First-principles data

| compound | observed | functional | cell volume per atom [Å³ per atom] |
|---|---|---|---|
| ilmenite-type cadmium titanium oxide | volume = 11.85 Å³/atom (diffraction) | DFT-LDA | 11.3 |